Within DFT-r2SCAN, MnSn4 [Im-3m] is found to have an average volume per atom of 25.9 Å³ per atom.

The (201) facet of Hf3Ti2Nb5O15N5 [P21, No. 4] was studied in DFT-r2SCAN, where its E_surf equals 1.42 J/m².

The (20-21) facet of TiMnGe [P-62m, No. 189] (no spin) was studied in DFT-r2SCAN, where its E_surf equals 2.30 J/m².

Within DFT-r2SCAN, AgBe2AlO4 [R-3m, No. 166] is found to have a shear modulus of 92 GPa and an E-modulus of 238 GPa.

Within DFT-r2SCAN, Cu2FeInSe4 [P-4m2] is found to have a shear modulus of 22 GPa and an E-modulus of 60 GPa.

Within DFT-r2SCAN, LiY4N4 [I4/mmm] is found to have a bulk modulus of 115 GPa.

bismuth orthoborate (BiBO3) [Cc, No. 9] was studied in DFT-r2SCAN, where its ΔH_f equals -1.98 eV atom⁻¹.

delafossite CuCoO2 [R-3m, No. 166] was studied in DFT-HSE06, where its theoretical direct band gap equals 3.25 eV.

Within Boltzmann equation in PET-MAD, on a structure that the potential relaxed and DFT didn't, with Al's mass set to 9, Fe2VAl [Fm-3m, No. 225] (temperature: 300, mass of: Al, mass: 9.0) is found to have a relative coherence contribution to the lattice thermal conductivity at 300 K (BTE, machine-learned potential, mass of one element modified) of 0.00 %, a Γ_4ph/Γ_total of heat-carrying modes (300 K, MLIP-based BTE, modified mass for one element) of 21.0 %, a κ-weighted median phonon MFP at 300 K with mass substitution on one element (Boltzmann transport, ML force field) of 251.8 nm, a κ_lat(300 K) along the a axis from the BTE with MLIP force constants and mass substitution on one element of 202.05 W/m-K, a κ_ph,b (300 K, BTE with an ML potential, modified mass for one atomic species) of 202.05 W/m-K and a κ_lat,c (300 K, BTE, ML potential, mass substitution on one element) of 202.05 W/m-K.

Within r2SCAN with independent particles and HSE06's gap, at long wavelengths, Cu12Ti4SiO16 [I23] is found to have a Δn(ω→0) in the IPA of 0.000 and a n(0) (IPA) of 1.85.

Within HSE06+D3, HgInAlTe4 [I-4] is found to have a theoretical direct band gap of 1.63 eV, a mass density of 6.28 g/cm3 and a signed distance to the hull of all other phases (positive above) of 10 meV atom⁻¹.

V2O5 [P4/nmm] was studied in r2SCAN+rVV10, where its average volume per atom equals 12.5 Å³ per atom. As measured, V2O5 (Pmmn) has a volume of 12.80 Å³/atom (292 K, diffraction).

Within r2SCAN+U, sodium iron(II) phosphate (NaFePO4) [Pna21, No. 33] is found to have a lowest optical phonon frequency of 61 cm^-1.

Within DFT-PBEsol, LiAgGe [P63/mmc, No. 194] is found to have an average volume per atom of 16.4 Å³ per atom.

Within DFT-r2SCAN, ScInO3 [R-3, No. 148] is found to have a theoretical direct band gap of 4.09 eV.

Within DFT-r2SCAN, the (001) surface of BaZn3GeN4 [Cm] is found to have an E_surf of 0.80 J/m².